First-principles data

We ran HSEsol on Sn₄Si₃ [R3m, no. 160] and found that its calculated energy band gap is 0.0 eV. When Ba2HFBr2 [P-4m2] is calculated with r2SCANh, the calculated energy band gap is 4.9 eV. We ran rVV10 on C₇H₈N₄S [P2₁, no. 4] ((001) biaxial strain, ε = -2%) (remark: doubtful: the cell isn't fully relaxed) and found that its calculated energy band gap is 2.4 eV. We ran HSE on ScPdAs₂ [P4/nmm, no. 129] and found that its calculated energy band gap is 0.0 eV. When KAgCl₃ [R-3c, no. 167] is calculated with HSE, the calculated energy band gap is 0.0 eV. We ran HISS on Ti2CoPtSi2 [R3m] (on the lattice of Ti2CoNiSi2) and found that its calculated energy band gap is 0.0 eV. We ran evGW0@r2SCAN on cyclododecasulfur (elemental sulfur) ((001) biaxial strain, ε = -3%) and found that its calculated energy band gap is 3.6 eV. Experimentally, unstrained S (orthorhombic, Fddd) has a band gap of 2.6 eV. When Sr₂SnP₂ [Immm, no. 71] is calculated with HSE, the calculated energy band gap is 0.0 eV. When Rh5Cu2 [Immm] (on the lattice of Co5Cu2) is calculated with GGA-PBEsol, the calculated energy band gap is 0.0 eV. When TaNb6WC4 [P3m1] is calculated with PBEsol+DMFT, the calculated energy band gap is 0.0 eV. We ran GW (G0W0 from r2SCAN) on Ba₃Te₂O₉ [R-3m, no. 166] and found that its calculated energy band gap is 1.8 eV. We ran DD-r2SCANH on C6H2I2N2O [P212121] and found that its calculated energy band gap is 3.5 eV. When In₂Si₂S₅O [Cm, no. 8] (lattice parameters set to Al₂Si₂S₅O values) is calculated with DD-r2SCANH, the calculated energy band gap is 2.5 eV. We ran GW (G0W0 from r2SCAN) on LaMoN₃ [Ama2, no. 40] (lattice parameters set to YMoN₃ values) and found that its calculated energy band gap is 2.0 eV. When Ta₂MoFe [Fm-3m, no. 225] is calculated with HSE, the calculated energy band gap is 0.0 eV. We ran HSE on Ca₅Pb₄Al [P4/mmm, no. 123] (at 0.5 GPa) and found that its calculated energy band gap is 0.0 eV. When SnHg₅S₃TeSe₂ [Cm, no. 8] (lattice parameters set to SnPb₅S₃TeSe₂ values) is calculated with HSE, the calculated energy band gap is 0.7 eV. When Sr2CuO2Cl2 [I4/mmm] is calculated with LAK, the calculated energy band gap is 0.0 eV. In experiments on Sr2CuO2Cl2 (I4/mmm), the optical gap is 2.0 eV (roughly, at the peak of the charge-transfer exciton, at an unstated temperature, from the optical absorption spectrum). We ran HSE on Ti₂HfMoC₄ [C2/m, no. 12] ((001) biaxial strain, ε = -0.75%) and found that its calculated energy band gap is 0.0 eV. We ran r2SCAN+rVV10 on Rh₆PtCu [C2/m, no. 12] and found that its calculated energy band gap is 0.0 eV. When Cu2C3S3 [P-1] is calculated with HSE, the calculated energy band gap is 0.0 eV. When 2H-niobium(IV) sulfide [P6₃/mmc, no. 194] (under uniaxial strain of +2% in the [11-20] direction) is calculated with r2SCAN+D3(BJ), the calculated energy band gap is 0.0 eV. Experimentally, unstrained NbS2 (2H, P63/mmc) has a band gap of 0 eV (a metal, no gap). When carbonyl sulphide [R3m, no. 160] (at 1.5 GPa) is calculated with r2SCAN+rVV10, the calculated energy band gap is 4.7 eV. When K₂MnGeF₆ [R-3, no. 148] ((0001) biaxial strain, ε = -1%) is calculated with HSE, the calculated energy band gap is 4.2 eV. We ran QSGW on rock-salt magnesium monoxide and found that its calculated energy band gap is 8.7 eV. Experimentally, it has a band gap of 7.8 eV (direct). When hexagonal zinc telluride [P6₃mc, no. 186] is calculated with B3PW91, the calculated energy band gap is 2.5 eV. Experiment gives ZnTe (P63mc) a band gap of 2.3 eV (nanostructure, micro-photoluminescence of single nanowires at room temperature). When Ag₃Sn [P6₃/mmc, no. 194] is calculated with HSE, the calculated energy band gap is 0.0 eV. Experiment gives Ag3Sn (Pmmn) a band gap of 0 eV (a metal, no gap). When Al₂Ga₃N₃As₂ [C2, no. 5] is calculated with HSE12, the calculated energy band gap is 2.3 eV. When Al₂GaP₂As [Immm, no. 71] (at 10 GPa) is calculated with HSE, the calculated energy band gap is 0.0 eV. When Ta₄TiFe [C2/m, no. 12] is calculated with r²SCAN, the calculated energy band gap is 0.0 eV. We ran r2SCAN+rVV10 on krypton [Im-3m, no. 229] (at 2 GPa) and found that its calculated energy band gap is 8.1 eV. As measured, Kr (Fm-3m) at ambient pressure has a band gap of 11.59 eV. When CsYCdCl6 [P312] is calculated with GGA-PBEsol, the calculated energy band gap is 4.1 eV.